Sc3C in P63/mcm
functional: HSE12
electronic DOS in a window of about ±0.2 eV centered on the Fermi energy: 0.949 states/eV per atom

Ag6In in C2/m, monoclinic
functional: r²SCAN
electronic DOS in a window of about ±0.2 eV centered on the Fermi energy: 0.266 states/eV per atom

Nb5Cr in Cmmm, orthorhombic
functional: GGA-PBEsol
electronic DOS in a window of about ±0.2 eV centered on the Fermi energy: 1.270 states/eV per atom
Hill shear modulus: 31.26 GPa
Hill Young's modulus E_H: 88.90 GPa
Poisson's ratio (Hill): 0.422
polycrystalline longitudinal sound velocity: 5.162 km s⁻¹
v_t (polycrystal): 1.899 km s⁻¹

ZrIrAuZn in I-4m2
functional: HSE12s+SOC
electronic DOS in a window of about ±0.2 eV centered on the Fermi energy: 0.117 states/eV per atom

blue gold (AuIn2), -0.75% uniaxial strain along [110]
functional: GGA-PBEsol
electronic DOS in a window of about ±0.2 eV centered on the Fermi energy: 0.344 states/eV per atom
average Fermi velocity: 11.54 10⁵ m/s
E(ε) − E(0): 0.101 meV/atom
σ (uniaxial, tension positive): -0.334 GPa

PdNiAuIn in Pmmm, orthorhombic
functional: HSE03
electronic DOS in a window of about ±0.2 eV centered on the Fermi energy: 0.190 states/eV per atom
Hill shear modulus: 59.60 GPa
Hill Young's modulus E_H: 157.9 GPa
Poisson's ratio (Hill): 0.325
polycrystalline longitudinal sound velocity: 4.258 km s⁻¹
v_t (polycrystal): 2.169 km s⁻¹

Hf3TaN4 in P-6m2, hexagonal
functional: HSE
electronic DOS in a window of about ±0.2 eV centered on the Fermi energy: 0.296 states/eV per atom

RuAl in P2/m, on the lattice of AgAl
functional: N12
electronic DOS in a window of about ±0.2 eV centered on the Fermi energy: 1.038 states/eV per atom

Li2AgSn in Fm-3m, on the lattice of Rh2AgSn
functional: r²SCAN
electronic DOS in a window of about ±0.2 eV centered on the Fermi energy: 0.257 states/eV per atom
average Fermi velocity: 11.51 10⁵ m/s
direction-averaged Drude plasma frequency: 7.451 eV
orientationally averaged ρλ figure of merit: 10.10 10⁻¹⁶ Ω m²

NiCo2Si3 in P4/mmm, tetragonal, on the lattice of RuCo2Si3
functional: WC
electronic DOS in a window of about ±0.2 eV centered on the Fermi energy: 0.708 states/eV per atom

HfFeIrIn in F-43m, cubic, -2.4% biaxial strain in the (110) plane
functional: GGA-PBEsol
electronic DOS in a window of about ±0.2 eV centered on the Fermi energy: 0.246 states/eV per atom
average Fermi velocity: 2.477 10⁵ m/s
E(ε) − E(0): 23.17 meV/atom
average in-plane stress (σ_xx + σ_yy)/2 (tensile > 0): -10.35 GPa

Y2CuAu in Fm-3m, cubic
functional: HSE
electronic DOS in a window of about ±0.2 eV centered on the Fermi energy: 0.452 states/eV per atom
average Fermi velocity: 5.821 10⁵ m/s

Pt3Ni2Au in P4/mmm, tetragonal, at 5 GPa
functional: r²SCAN
electronic DOS in a window of about ±0.2 eV centered on the Fermi energy: 0.822 states/eV per atom
spin polarization near the Fermi level: -58.39 %
largest atomic spin magnetic moment: 1.004 μ_B

ordered Ba0.5Sr0.5Mg2 in F-43m, cubic
functional: GGA-PBEsol
electronic DOS in a window of about ±0.2 eV centered on the Fermi energy: 0.898 states/eV per atom

TiPt2S2Se4 in P3m1, trigonal, -0.5% biaxial strain in the (0001) plane
functional: HSE06+D3(BJ)
electronic DOS in a window of about ±0.2 eV centered on the Fermi energy: 0.147 states/eV per atom
E(ε) − E(0): 0.571 meV/atom
average in-plane stress (σ_xx + σ_yy)/2 (tensile > 0): -0.975 GPa

GeSe (germanium monoselenide) in Cmcm, orthorhombic
functional: rev-vdW-DF2
electronic DOS in a window of about ±0.2 eV centered on the Fermi energy: 0.131 states/eV per atom

ordered SrMg0.5Zn0.5 in P4/mmm, tetragonal, +3.38% shear strain between [100] and [001]
functional: MN15-L
electronic DOS in a window of about ±0.2 eV centered on the Fermi energy: 0.859 states/eV per atom
average Fermi velocity: 3.901 10⁵ m/s

LaPtAlSi2 in I4mm, tetragonal
functional: r²SCAN
electronic DOS in a window of about ±0.2 eV centered on the Fermi energy: 0.328 states/eV per atom
direction-averaged Drude plasma frequency: 4.775 eV
free-carrier plasma energy in the ab plane: 5.183 eV
c-axis Drude plasma frequency: 3.833 eV
orientationally averaged ρλ figure of merit: 16.16 10⁻¹⁶ Ω m²
ρ_0λ within the basal plane: 13.79 10⁻¹⁶ Ω m²

ordered In0.25Ga0.75P0.25Sb0.75 in Amm2, orthorhombic
functional: PBEsol+D3
electronic DOS in a window of about ±0.2 eV centered on the Fermi energy: 0.083 states/eV per atom

VHfS3Se in P3m1, trigonal
functional: rVV10
electronic DOS in a window of about ±0.2 eV centered on the Fermi energy: 0.305 states/eV per atom
spin polarization near the Fermi level: 87.99 %
largest atomic spin magnetic moment: 1.131 μ_B

RuNi2Cu in P-6m2, hexagonal, +1% biaxial strain in the (11-20) plane, other dimensions held
functional: LDA
electronic DOS in a window of about ±0.2 eV centered on the Fermi energy: 1.103 states/eV per atom
average Fermi velocity: 3.138 10⁵ m/s

C38-type manganese aluminum germanide, -1% biaxial strain in the (110) plane
functional: rev-vdW-DF2
electronic DOS in a window of about ±0.2 eV centered on the Fermi energy: 0.605 states/eV per atom
spin polarization near the Fermi level: -53.45 %
largest atomic spin magnetic moment: 1.747 μ_B
E(ε) − E(0): 2.805 meV/atom
average in-plane stress (σ_xx + σ_yy)/2 (tensile > 0): -2.896 GPa
measured: unstrained MnAlGe (Cu2Sb type, P4/nmm): ordered moment 1.7 μB (for Mn, M(I) site)

NbIr3 in P63/mmc, hexagonal, on the lattice of WIr3
functional: GGA-PBEsol
remark: doubtful
electronic DOS in a window of about ±0.2 eV centered on the Fermi energy: 0.339 states/eV per atom

Mg3Sc3Rh2 in P-62m, hexagonal
functional: r2SCAN+rVV10
electronic DOS in a window of about ±0.2 eV centered on the Fermi energy: 0.596 states/eV per atom

FeCo5 in P-62m, hexagonal
functional: r²SCAN
electronic DOS in a window of about ±0.2 eV centered on the Fermi energy: 1.032 states/eV per atom
spin polarization near the Fermi level: -76.09 %
largest atomic spin magnetic moment: 2.851 μ_B

YRh2NiB in P4/mmm, tetragonal, +1% uniaxial strain along [100]
functional: r2SCAN-L
electronic DOS in a window of about ±0.2 eV centered on the Fermi energy: 0.069 states/eV per atom
E(ε) − E(0): 1.169 meV/atom
σ (uniaxial, tension positive): 2.608 GPa

Fe2CoPd2Ni in P4mm, tetragonal
functional: PBEsol+SOC
electronic DOS in a window of about ±0.2 eV centered on the Fermi energy: 1.046 states/eV per atom
largest atomic spin magnetic moment: 2.905 μ_B
maximum absolute local orbital moment: 0.099 μ_B

CSi3 in R3m, rhombohedral
functional: HSE
electronic DOS in a window of about ±0.2 eV centered on the Fermi energy: 0.107 states/eV per atom

Pt3In in P63/mmc
functional: r²SCAN
electronic DOS in a window of about ±0.2 eV centered on the Fermi energy: 0.808 states/eV per atom

InGa3As2Sb2 in R3m
functional: GGA-PBEsol
electronic DOS in a window of about ±0.2 eV centered on the Fermi energy: 0.034 states/eV per atom

CoPt in R-3m, rhombohedral, on the lattice of RhPt
functional: PBEsol+SOC
electronic DOS in a window of about ±0.2 eV centered on the Fermi energy: 1.106 states/eV per atom
largest atomic spin magnetic moment: 1.881 μ_B
maximum absolute local orbital moment: 0.109 μ_B
measured: unstrained CoPt (P4/mmm): ordered moment 1.7 μB (powder, for Co, neutron diffraction)

MgIrGa in I4mm, tetragonal
functional: vdW-DF3-opt2
electronic DOS in a window of about ±0.2 eV centered on the Fermi energy: 0.421 states/eV per atom
average Fermi velocity: 3.529 10⁵ m/s